Computed values

cubic Cs2SnI6 (cesium tin iodide) (Fm-3m), uniaxial strain ε = +2% along [001]
functional: LDA
average volume per atom: 40.7 Å3/atom
measured: unstrained Cs2SnI6 (Fm-3m): volume 43.67 Å³/atom (293 K, diffraction)

antifluorite K2S
functional: vdW-DF-cx
average volume per atom: 33.8 Å3/atom
measured: volume 33.65 Å³/atom (diffraction)

orthorhombic W-Ru-Ir compound WRuIr2 (Pmm2), uniaxial strain ε = +2% along [001]
functional: GGA-PBE
average volume per atom: 14.7 Å3/atom

trigonal LiAlS2 (lithium aluminum sulfide) (P3m1)
functional: WC
average volume per atom: 19.6 Å3/atom

monoclinic WTi3Si4 (tungsten titanium silicide) (Pm), pressure: 5 GPa
functional: MACE-MPA-0 (machine-learned potential)
average volume per atom: 14.0 Å3/atom

hexagonal In2GaAlS6 (indium gallium aluminum sulfide) (P-6m2)
functional: PBEsol+D3(BJ)-ATM
average volume per atom: 20.2 Å3/atom

anatase TiO2 (I41/amd), pressure: 12 GPa
functional: Buckingham (force field)
average volume per atom: 10.6 Å3/atom
measured: TiO2 (I41/amd) at ambient pressure: volume 11.35 Å³/atom (298 K, diffraction)

corundum-type Ti2O3 (R-3c), +1% (10-10) biaxial strain
functional: LDA
average volume per atom: 10.0 Å3/atom
measured: unstrained Ti2O3 (R-3c): volume 10.44 Å³/atom (diffraction)

monoclinic In-Au-Sn compound In3AuSn (Cm)
functional: LDA
average volume per atom: 23.9 Å3/atom

orthorhombic Pb2HfSnO6 (lead hafnium tin oxide) (Pmm2)
functional: MACE-MPA-0 (machine-learned potential)
average volume per atom: 14.4 Å3/atom

InN (F-43m), -1.6% biaxial strain in the (001) plane
functional: PET-MAD-S 1.6 (machine-learned potential)
average volume per atom: 15.4 Å3/atom
measured: unstrained InN (P63mc): volume 15.39 Å³/atom (diffraction)

monoclinic Na8GaNbO8 (sodium gallium niobium oxide) (C2/m)
functional: SevenNet-l3i5 (machine-learned potential)
average volume per atom: 15.6 Å3/atom

monoclinic Cr-Mo-Al compound CrMoAl8 (C2/m)
functional: PET-OMat-S (machine-learned potential)
average volume per atom: 15.0 Å3/atom

TaNbMo2As4 (Pm), -3.6% biaxial strain in the (001) plane
functional: GGA-PBE
average volume per atom: 16.6 Å3/atom

graphite (C) (P63/mmc), -1% (0001) biaxial strain
functional: r²SCAN+rVV10
average volume per atom: 8.5 Å3/atom
measured: unstrained C (P63/mmc): volume 8.82 Å³/atom (diffraction)

orthorhombic Hg3Zn2SeTe4 (Imm2)
functional: PET-MAD-S 1.6 (machine-learned potential)
average volume per atom: 31.4 Å3/atom

cubic Ba2FeNbO6 (barium iron niobium oxide) (Fm-3m)
functional: r²SCAN
average volume per atom: 13.4 Å3/atom

Ga4AlAs5 (Imm2), -2.25% uniaxial strain along [100]
functional: GGA-PBEsol
average volume per atom: 22.7 Å3/atom

orthorhombic Pd3Nb2S8 (palladium niobium sulfide) (Pbam)
functional: PET-OMat-S (machine-learned potential)
average volume per atom: 21.6 Å3/atom

trigonal SnTiS4 (tin titanium sulfide) (P3m1)
functional: PBE+D3(BJ)
average volume per atom: 20.6 Å3/atom

M-TaYO4
functional: SevenNet-l3i5+D3(BJ) (machine-learned potential)
average volume per atom: 12.4 Å3/atom
measured: TaYO4 (P2/c): volume 12.25 Å³/atom (diffraction)

rock-salt CdO
functional: LDA+U
average volume per atom: 12.4 Å3/atom
measured: volume 12.95 Å³/atom (diffraction)

rhombohedral SrCaF4 (strontium calcium fluoride) (R-3m)
functional: GGA-PBE
average volume per atom: 15.3 Å3/atom

hexagonal SiGe (P-6m2), pressure: 0.5 GPa
functional: Tersoff (force field)
average volume per atom: 21.2 Å3/atom